Computed values

Within vdW-DF-cx, Ge2BiSbTe5 (Cm) (-0.75% biaxial strain in the (001) plane) (remark: doubtful: the gap is so narrow that the bands may be crossed or inverted) is found to have a calculated smallest direct gap of 0.247 eV.
Within PBE, ordered K₀.₅Li₀.₅TaO₃ (Pmm2) is found to have a formation energy of -2.7 eV/atom.
Al₂LaLuO₆ (R32) was studied in r2SCAN, where its volume equals 10 Å³/atom.
Cu₃Pt (Pm3̄m) was studied in PBEsol, where its density equals 12.96 g/cm³, its mean distance to the nearest neighbour equals 2.595 Å, its lattice constant a equals 3.670 Å and its mean distance from the Cu site to its 12 nearest neighbours equals 2.595 Å. Measurements on Cu3Pt (Pm-3m) find a = 3.68 Å (cP4).
Within r2SCAN, Hg₂Th (P6₃/mmc) (-3.6% equibiaxial strain in (101̄0)) is found to have a lattice constant c of 7.326 Å, a density of 14.01 g/cm³, a mean distance to the nearest neighbour of 2.965 Å, a shortest distance from Hg to its first shell of neighbours of 2.851 Å, a longest distance from Hg to its first shell of neighbours of 3.726 Å and a strain normal to the (10-10) plane of 4.016 %. In the lab, unstrained Hg2Th (P63/mmc) shows a = 4.82, c = 7.49 Å (diffraction).
Within r²SCAN+D3(BJ), gamma-tin(IV) nitride is found to have a calculated band gap of 0.9 eV. When it is measured, the band gap is 1.6 eV (powder, soft X-ray absorption and emission spectroscopy).
CoPd₄PtSi₃ (Pm) (+6.75% [001]/[010] shear strain) was studied in WC, where its density of states within about 0.2 eV of the Fermi level equals 0.467 states/eV per atom, its spin polarisation near the Fermi level equals -41.56 % and its largest spin moment on one atom equals 0.867 μB.
Within PBE, ordered Nb₀.₅Ta₀.₅VSi₂ (Pmmm) (pressurized to 8 GPa) is found to have a calculated band gap of 0.0 eV.
Within r2SCAN, Sn₃Th (Pm3̄m) (at the lattice parameters of ThRh₃) (remark: without LO-TO splitting) is found to have a highest zone-center phonon frequency of 290 cm-1.
Within HSE06@PBE, Ga4TeSe3 (P3m1) (+1% uniaxial strain along [0001]) is found to have a calculated band gap of 1.2 eV.
Within PBE, ordered ZnS₀.₆Se₀.₄ (Cm) (under uniaxial strain of +3% in the [001] direction, other dimensions fixed) is found to have a mean electron effective mass of 0.13 m_e.
O₄VW (Cmmm) (ferromagnetic configuration) was studied in PBEsol, where its calculated band gap equals 0.0 eV.
Heusler Co₂SnZr was studied in PBEsol, where its elastic constant C12 equals 128.9 GPa, its elastic constant C44 equals 95.60 GPa, its largest spin moment on one atom equals 1.045 μB, its Poisson's ratio (Hill average) equals 0.294, its longitudinal speed of sound in a polycrystal equals 5.574 km/s and its transverse speed of sound in a polycrystal equals 3.010 km/s.
Within LDA, AlCuNiTi (P4mm) is found to have a net magnetic moment of 0.0 μB/atom.
BaO₃Sr₂ (P3̄m1) ([0001] axis strained uniaxially by -1%) was studied in rigid-ion Morse (force field), where its lowest optical phonon at the zone centre (negative if imaginary) equals 90.07 cm⁻¹.
Within PET-OMat-S (machine-learned potential), AlGaNP (Pmm2) (remark: without LO-TO splitting) is found to have a highest zone-center phonon frequency of 547 cm-1.
Within r²SCAN+D3(BJ), LaCuHf2O6 (P4/mmm) is found to have a formation energy of -3.1 eV/atom.
ordered Mg₀.₂₅Cd₀.₂₅Zn₀.₅O (P3m1) ([11̄00] axis strained uniaxially by -3%) was studied in PBEsol, where its mean electron effective mass equals 0.14 m_e.
Co₂In₉Ni₁₁ (C2/m) was studied in PBE, where its net magnetic moment equals 0.0 μB/atom.
BrMn₂P (P3m1) was studied in PET-OMat-S (machine-learned potential) (remark: not the ground state; doubtful: it relaxed to a cell whose proportions differ from the given one's by over 8%), where its elastic constant C11 equals 21.08 GPa, its elastic constant C12 equals 13.61 GPa, its elastic constant C13 equals 12.90 GPa, its elastic constant C33 equals 46.75 GPa and its elastic constant C44 equals -2.73 GPa.
Within SCAN, Ti2MoN3 (P-3m1) is found to have a density of states within about 0.2 eV of the Fermi level of 0.497 states/eV per atom.
Within PBEsol, NbO₆Pb₂Ru (I4/m) is found to have a density of states within about 0.2 eV of the Fermi level of 0.336 states/eV per atom, a spin polarisation near the Fermi level of -69.72 % and a largest spin moment on one atom of 0.749 μB.
AuSn (P6₃/mmc) was studied in MACE-MPA-0 (machine-learned potential), where its volume equals 29 Å³/atom.
FeNiO₆Sr₂ (Fm3̄m) was studied in PBEsol, where its net magnetic moment equals 0.4 μB/atom. In the lab, SrFe0.5Ni0.5O3 (alloy, Pm-3m) shows a saturation moment per atom of 0.36 μB (5 K, SQUID magnetometry).
Within PBE, GaP₂Y (P3m1) is found to have a volume of 26 Å³/atom.
Within PBE, ordered Hf₀.₂₅Zr₀.₅Ti₀.₂₅O₂ (Cmmm) (-3% equibiaxial strain in (001)) is found to have a lowest optical phonon at the zone centre (negative if imaginary) of 51.67 cm⁻¹, a mean electronic relative permittivity of 5.655 and a long-wavelength refractive index (mean over directions) of 2.378.
Within LDA, PbS₄SiZn (R3m) is found to have a volume of 21 Å³/atom.
zirconium germanate (P2₁/c) was studied in rigid-ion Morse (force field), where its volume equals 11 Å³/atom. In experiments on ZrGeO4 (I41/a), the volume is 10.41 Å³/atom (diffraction).
ScGe2SbTe5 (P3m1) was studied in rev-vdW-DF2, where its lattice constant a equals 4.215 Å, its lattice constant c equals 17.05 Å, its density equals 6.013 g/cm³, its mean distance to the nearest neighbour equals 2.930 Å, its shortest distance from Ge to its first shell of neighbours equals 2.904 Å and its longest distance from Ge to its first shell of neighbours equals 3.101 Å.
ordered In₀.₅Al₀.₅P₀.₅Sb₀.₅ (P3m1) was studied in PET-OMat-S (machine-learned potential), where its bulk modulus equals 52 GPa.
Within revPBE+D3(BJ), AgBaNaSe₄Sn (C2) (pressurized to 4 GPa) is found to have a volume of 25 Å³/atom.
Within SCAN, Ag2Al2SSe3 (P3m1) is found to have a calculated band gap of 0.0 eV.